Calculated properties

According to GGA-PBE, niobium molybdenum nitride (NbMoN2) (P6_3/mmc, no. 194) ((0001) in-plane biaxial strain of +3%) has an electronic DOS in a window of about ±0.2 eV centered on the Fermi energy of 0.378 states/eV per atom, an E_strained − E_unstrained of 37.06 meV atom⁻¹ and an average in-plane stress (tensile positive) of 17.59 GPa.

According to PET-MAD-S 1.6 (machine-learned potential), Bi4TeSe3 (R-3m, no. 166) ((0001) in-plane biaxial strain of +2%) has a cell volume per atom of 29 Å3/atom.

At the PET-MAD-S 1.6 (machine-learned potential) level, aluminium sulphide (R-3c, no. 167) ((0001) in-plane biaxial strain of +3%) shows an E_strained − E_unstrained of 20.48 meV atom⁻¹ and an average in-plane stress (tensile positive) of 6.077 GPa.

At the r²SCAN level, cadmium manganese telluride (CdMn3Te4) (P-3m1, no. 164) (remark: not the ground state; doubtful: it includes the strain energy of another functional's geometry) shows a formation energy per atom of -0.4 eV atom⁻¹.

At the r²SCAN level, AgCuSn (I4/mmm) shows a formation energy per atom of 0.1 eV atom⁻¹.

According to GLLB-SC, lithium fluoride (Fm-3m, no. 225) (at a pressure of 5 GPa) has a calculated smallest valence-to-conduction band gap at the same k-point of 15.74 eV. In the lab, LiF (Fm-3m) at ambient pressure shows a band gap of 14.2 eV.

According to PBE+D3(BJ), Mg3Zn5O8 (P3m1) (+2% biaxial strain in the (11-20) plane) has a directional harmonic mean hole mass ⟨1/mh*⟩⁻¹ of 0.819 m_0.

At the SCAN level, a sheet of TiHfSe2Te2 (uniaxial strain of +2.4% in the sheet plane, transverse to the shortest primitive vector) shows an electronic DOS in a window of about ±0.2 eV centered on the Fermi energy of 0.182 states/eV per atom.

According to LDA, SrLiSn (P63/mmc) (+0.5% biaxial strain in the (0001) plane) has an E_strained − E_unstrained of 0.343 meV atom⁻¹ and an average in-plane stress (tensile positive) of 0.469 GPa.

At the GGA-PBEsol level, zinc-blende AlAs (F-43m) shows an average electron effective mass of 0.31 m_0. Measurements on it find an electron mass of 0.35 m_e (zincblende, 300 K).

At the GGA-PBEsol level, cadmium manganese selenide (CdMnSe2) (Cm, no. 8) shows a magnetic moment per atom of 0.0 μB per atom.

At the HSE06@PBE level, ZrO2 (Pca21) shows a calculated Eg of 5.9 eV. In experiments on ZrO2 (phase not stated), the band gap is 5.6 eV (nominal reported gap).